{"compound": "In3P2As", "space_group": "P3m1", "system": "neutral Li interstitial defect, supercell of 24 atoms", "method": "DFT (PBEsol)", "computed widest gap near the Fermi level [eV]": 0.232, "computed gap between filled and empty levels [eV]": 0.000}
{"compound": "Mg2ZnSTe2", "space_group": "P3m1", "system": "neutral Te-site vacancy (next to 4 Mg), supercell of 24 atoms", "method": "r2SCAN meta-GGA", "computed widest gap near the Fermi level [eV]": 0.739, "computed gap between filled and empty levels [eV]": 0.739}
{"compound": "WMoS2Se2", "space_group": "P3m1", "system": "Ta substituting for W, 1 in every 4 substituted", "method": "DFT-LDA", "computed widest gap near the Fermi level [eV]": 0.399, "computed gap between filled and empty levels [eV]": 0.000, "expt.": "WMoS2Se2 (alloy, P63/mmc): optical gap 1.74 eV (nanostructure, UV-Vis absorbance)"}
{"compound": "B2AlAsSb2", "space_group": "P3m1", "system": "Bi substituting for Sb (4-fold site), 1 in 8", "method": "mBJ", "computed widest gap near the Fermi level [eV]": 1.115, "computed gap between filled and empty levels [eV]": 1.115}
{"compound": "beta-trilithium antimonide", "system": "neutral Sb-site vacancy, supercell of 64 atoms", "method": "DFT (PBE)", "computed widest gap near the Fermi level [eV]": 0.728, "computed gap between filled and empty levels [eV]": 0.000, "expt.": "undoped Li3Sb (β, Fm-3m): band gap 1.25 eV"}
{"compound": "KAuCl4", "space_group": "P21/c", "method": "HSE06@PBE", "remark": "doubtful", "computed widest gap near the Fermi level [eV]": 2.820}
{"compound": "Mg4ZnO5", "space_group": "R-3m", "system": "Cl substituting for O (site 3 of 3), 1 in every 20 substituted", "method": "PBE+D3", "computed widest gap near the Fermi level [eV]": 2.628, "computed gap between filled and empty levels [eV]": 0.000}
{"compound": "rock-salt CaTe", "space_group": "Fm-3m", "method": "HSE06@PBE", "computed widest gap near the Fermi level [eV]": 2.472, "computed gap between filled and empty levels [eV]": 2.472, "expt.": "optical gap 4.1 eV"}
{"compound": "In3GaSe2S2", "space_group": "P3m1", "system": "under -3% of biaxial strain in the (0001) plane", "method": "HSE06@PBE", "computed widest gap near the Fermi level [eV]": 1.939, "computed gap between filled and empty levels [eV]": 1.939}
{"compound": "WMo3S5Se3", "space_group": "Pm", "system": "neutral S vacancy (site 3 of 5), 24-atom cell", "method": "GFN1-xTB (tight binding)", "remark": "doubtful: it relaxed to a cell whose proportions differ from the given one's by over 8%", "computed widest gap near the Fermi level [eV]": 0.329, "computed gap between filled and empty levels [eV]": 0.329}
{"compound": "2H-WSSe", "space_group": "P6_3mc", "system": "Re substituting for W, 1 in every 8 substituted", "method": "r2SCAN0", "computed widest gap near the Fermi level [eV]": 0.766, "computed gap between filled and empty levels [eV]": 0.000, "expt.": "WSSe (P3m1): optical gap 1.9 eV (film, 1 layer, 0 K, photoluminescence)"}
{"compound": "Al2AsPO8", "space_group": "I-4", "system": "neutral O-site vacancy (site 4 of 4), supercell of 24 atoms", "method": "AM05", "computed widest gap near the Fermi level [eV]": 4.549, "computed gap between filled and empty levels [eV]": 4.549}
{"compound": "hexagonal CdH2O2", "system": "neutral Cd-site vacancy, supercell of 30 atoms", "method": "r2SCAN+rVV10", "computed widest gap near the Fermi level [eV]": 2.194, "computed gap between filled and empty levels [eV]": 0.000, "expt.": "CdH2O2 (P-3m1): band gap 4.45 eV (nanostructure, 40 nm, optical absorption)"}
{"compound": "WMoO6", "space_group": "P4/n", "system": "neutral Mo-on-W antisite, supercell of 32 atoms", "method": "HSE06@PBE", "computed widest gap near the Fermi level [eV]": 2.303, "computed gap between filled and empty levels [eV]": 2.303}
{"compound": "As2S3", "system": "neutral S vacancy (site 1 of 2) in a sheet, 30-atom cell", "method": "HSE06 hybrid DFT", "computed widest gap near the Fermi level [eV]": 1.662, "computed gap between filled and empty levels [eV]": 1.662}
{"compound": "CdHg3Te4", "space_group": "P-43m", "system": "neutral Te-site vacancy, supercell of 32 atoms", "method": "r2SCAN meta-GGA", "computed widest gap near the Fermi level [eV]": 0.519, "computed gap between filled and empty levels [eV]": 0.519}
{"compound": "NaSi (sodium monosilicide)", "space_group": "C2/c", "system": "Sb substituting for Si (site 1 of 2), 1 in every 16 substituted", "method": "DFT (PBEsol)", "remark": "doubtful", "computed widest gap near the Fermi level [eV]": 0.663}
{"compound": "Cd2GeSiO6", "space_group": "R3", "system": "neutral Cd self-interstitial, supercell of 40 atoms", "method": "optB88-vdW", "computed widest gap near the Fermi level [eV]": 1.569, "computed gap between filled and empty levels [eV]": 0.000}
{"compound": "Sc2MnSe4", "space_group": "I4_1/amd", "system": "Sb substituting for Mn, 1 in every 4 substituted", "method": "DFT (PBE)", "remark": "doubtful: the moment doesn't fit the electron count, so bands are partly filled on this k-mesh", "computed widest gap near the Fermi level [eV]": 0.533, "computed gap between filled and empty levels [eV]": 0.000}
{"compound": "Zr3Si3N8", "space_group": "R3", "method": "TPSS", "computed widest gap near the Fermi level [eV]": 2.602, "computed gap between filled and empty levels [eV]": 2.602}
{"compound": "SnSiO4", "space_group": "C222_1", "system": "P substituting for O (site 1 of 2), with 12.5% phosphorus", "method": "PBEsol+D3(BJ)", "computed widest gap near the Fermi level [eV]": 1.069, "computed gap between filled and empty levels [eV]": 0.722}
{"compound": "BAs (boron monoarsenide)", "system": "Si substituting for B in a sheet, 1 in every 16 substituted", "method": "HSEsol", "remark": "doubtful: the step to a band edge, which was taken from another method's bands, may not hold here", "computed widest gap near the Fermi level [eV]": 0.941, "computed gap between filled and empty levels [eV]": 0.941}
{"compound": "MgCdZn4O6", "space_group": "P2/m", "method": "r2SCAN meta-GGA", "computed widest gap near the Fermi level [eV]": 1.290, "computed gap between filled and empty levels [eV]": 1.290}
{"compound": "CdZn2O3", "space_group": "Cmc21", "method": "HSE06@PBE", "computed widest gap near the Fermi level [eV]": 1.833, "computed gap between filled and empty levels [eV]": 1.833}
{"compound": "tetragonal strontium nickel molybdate", "system": "Fe substituting for Ni, 1 in every 4 substituted", "method": "B3LYP", "remark": "doubtful: the run may have ended in a false, metastable or unconverged electronic or spin state", "computed widest gap near the Fermi level [eV]": 2.502, "computed gap between filled and empty levels [eV]": 2.502, "net spin moment of the cell [μB]": 6, "largest spin moment on one atom [μB]": 1.689, "expt.": "Sr2NiMoO6 (I4/m): band gap 2.1 eV (nanostructure, optical absorption)"}
{"compound": "La4Ti3O12", "space_group": "R-3", "system": "Zr substituting for La (6-fold site), 1 in every 8 substituted", "method": "HSE06+D3(BJ)", "computed widest gap near the Fermi level [eV]": 3.180, "net spin moment of the cell [μB]": 1, "largest spin moment on one atom [μB]": 0.520, "expt.": "undoped La4Ti3O12 (R-3): band gap 3.9 eV (powder, diffuse reflectance)"}
{"compound": "fergusonite yttrium orthoniobate", "system": "neutral O-site vacancy (4-fold site), supercell of 24 atoms", "method": "optB86b-vdW", "computed widest gap near the Fermi level [eV]": 2.492, "computed gap between filled and empty levels [eV]": 0.909, "expt.": "undoped YNbO4 (C2/c): optical gap 4.4 eV (luminescence excitation spectrum)"}
{"compound": "wurtzite boron monophosphide", "space_group": "P6_3mc", "method": "PBE+D4", "computed widest gap near the Fermi level [eV]": 1.134, "computed gap between filled and empty levels [eV]": 1.134, "expt.": "BP (adamantine, F-43m): band gap 2.0 eV (300 K)"}
{"compound": "W2Mo2S7Se", "space_group": "Cm", "system": "Sb substituting for W (site 2 of 2), 1 in every 4 substituted", "method": "PBE+D3(BJ)", "computed widest gap near the Fermi level [eV]": 0.357, "computed gap between filled and empty levels [eV]": 0.000}
{"compound": "Li2PdO2", "space_group": "Immm", "system": "N substituting for O, 6.25% N", "method": "r2SCAN0", "remark": "doubtful", "computed widest gap near the Fermi level [eV]": 3.273}
{"compound": "Sc2AlN3", "space_group": "P2/m", "method": "HSE06 hybrid DFT", "computed widest gap near the Fermi level [eV]": 1.483, "computed gap between filled and empty levels [eV]": 1.483}
{"compound": "HfZrS2Se2", "space_group": "Pm", "system": "neutral S-on-Se antisite (next to 2 Hf and 1 Zr), supercell of 24 atoms", "method": "HSE06@PBE", "computed widest gap near the Fermi level [eV]": 1.546, "computed gap between filled and empty levels [eV]": 1.546}